{"formula": "Ni₃NbGe₂", "sg": "P6₃/mmc", "xc": "GGA-PBEsol", "volume [Å³/atom]": 12.7}
{"formula": "Ga₂ScYO₆", "sg": "P3̄", "xc": "HSE", "theoretical E_g (direct) [eV]": 4.636}
{"formula": "KScTe2", "sg": "P63/mmc", "xc": "GGA-PBEsol", "average electron effective mass [m_0]": 0.59}
{"formula": "MgSb4O8", "sg": "P-1", "xc": "r2SCANh", "optical absorption threshold at 10 per micron [eV]": 3.276, "optical reflectivity at a wavelength of 589 nm [%]": 17.09, "refractive index n (λ = 589 nm)": 2.410, "absorption index k at 589 nm": 0.000, "refractive index n (λ = 193 nm)": 2.237, "absorption index k at 193 nm": 1.444}
{"formula": "C₇H₆N₂", "sg": "P2₁", "experiment": "volume = 9.55 Å³/atom (110 K, diffraction)", "xc": "PET-OMAD-S+D3(BJ) (machine-learned potential)", "volume [Å³/atom]": 8.9}
{"formula": "MoPbF₆", "sg": "P312", "xc": "DFT-LDA", "theoretical band gap E_g [eV]": 0.00}
{"formula": "AgTeS2", "sg": "Pmn21", "xc": "r²SCAN", "remark": "doubtful: the average over energy may be far from the value at the Fermi level itself, and can even change the other way", "DOS near E_F (about ±0.2 eV) [states/eV per atom]": 0.178}
{"formula": "GaCu₂Ca", "sg": "R3̄m", "xc": "MACE-MPA-0 (machine-learned potential)", "compression modulus [GPa]": 48}
{"formula": "ScMn2B6", "sg": "Immm", "xc": "GGA-PBEsol", "net magnetic moment μ [Bohr magnetons per atom]": 0.11}
{"formula": "TaPbNO₂", "sg": "Imma", "xc": "BLYP", "theoretical E_g (direct) [eV]": 0.986}
{"formula": "Mo2RhNi", "sg": "Pmmn", "case": "+2.25% biaxial strain in the (001) plane", "xc": "OFR2", "DOS near E_F (about ±0.2 eV) [states/eV per atom]": 0.705}
{"formula": "C₁₂Cl₈N₄S₂", "sg": "C2/m", "case": "at 1 GPa", "xc": "r2SCAN+rVV10", "volume [Å³/atom]": 15.5}
{"formula": "ZrHf₂N", "sg": "Cmmm", "xc": "SCAN", "DOS near E_F (about ±0.2 eV) [states/eV per atom]": 0.405, "average Fermi velocity [10⁵ m/s]": 4.406}
{"formula": "AlRuIn₂O₆", "sg": "R3̄", "xc": "MACE-MPA-0 (machine-learned potential)", "remark": "without LO-TO splitting", "highest optical phonon frequency at Γ [cm⁻¹]": 589}
{"formula": "C26H10F4S4", "sg": "P21/c", "case": "at 0.5 GPa", "experiment": "C26H10F4S4 (P21/c) at ambient pressure: volume = 11.46 Å³/atom (113 K, diffraction)", "xc": "r2SCAN+D3(BJ)", "volume [Å³/atom]": 10.9}
{"formula": "cubic ZrO2", "sg": "Fm-3m", "experiment": "density = 5.9 g/cm³ (cubic, stabilised with CaO), a = 5.08 Å (fluorite)", "xc": "GGA-PBEsol", "density ρ [g/cm³]": 6.302, "mean nearest-neighbour distance [angstrom]": 2.193, "lattice constant a [angstrom]": 5.064, "average distance from the Zr site to its 8 nearest neighbors [angstrom]": 2.193}
{"formula": "BiMg₂KCsSb", "sg": "Aem2", "case": "on the lattice of RbKMg2BiSb", "xc": "HSE", "theoretical E_g (direct) [eV]": 1.527}
{"formula": "GaHgSe₂", "sg": "I4/mcm", "case": "at 4 GPa", "xc": "r²SCAN", "volume [Å³/atom]": 22.4}
{"formula": "Pt₃V₂S₃Se₇", "sg": "P3m1", "xc": "r2SCAN+D3(BJ)", "DOS near E_F (about ±0.4 eV) [states/eV per atom]": 0.435, "spin polarization near the Fermi level [%]": 66.75, "largest local spin magnetic moment μ_spin [μ_B]": 1.590}
{"formula": "Fe3Si2", "sg": "R-3m", "case": "-1.5% biaxial strain in the (0001) plane", "xc": "r²SCAN", "theoretical band gap E_g [eV]": 0.00}
{"formula": "WNb₁₁", "sg": "Immm", "case": "-1.5% uniaxial strain along [010]", "xc": "GGA-PBEsol", "DOS near E_F (about ±0.4 eV) [states/eV per atom]": 1.283, "strain energy [meV/atom]": 0.780, "longitudinal stress in uniaxial tension (+) or compression (−) [GPa]": -0.787}
{"formula": "Tl₂PdF₅", "sg": "P4/mmm", "xc": "vdW-DF-cx", "remark": "doubtful: it includes the strain energy of another functional's geometry", "E_f [eV/atom]": -1.68}
{"formula": "Hf4C3N", "sg": "Cmmm", "xc": "GGA-PBEsol", "theoretical band gap E_g [eV]": 0.00}
{"formula": "C₃H₁₂GaN", "sg": "R3m", "xc": "r2SCAN+D3(BJ)", "direction-averaged hole mass m_h (harmonic mean) [m_0]": 1.917}